1. CsK2AsO4 (I-42m): TASK electron effective mass 0.60 m_e
2. Ti2Te (P6_3/mmc): MACE-MPA-0 (machine-learned potential) volume 20.5 Å³/atom
3. Nb5Pt (Cmmm): PBEsol bulk modulus 207 GPa
4. L12 Pd3Sn (Pm-3m), +1% biaxial strain parallel to (110): r2SCAN volume 16.2 Å³/atom [lab value: unstrained Pd3Sn (Pm-3m): volume = 15.71 Å³/atom (diffraction)]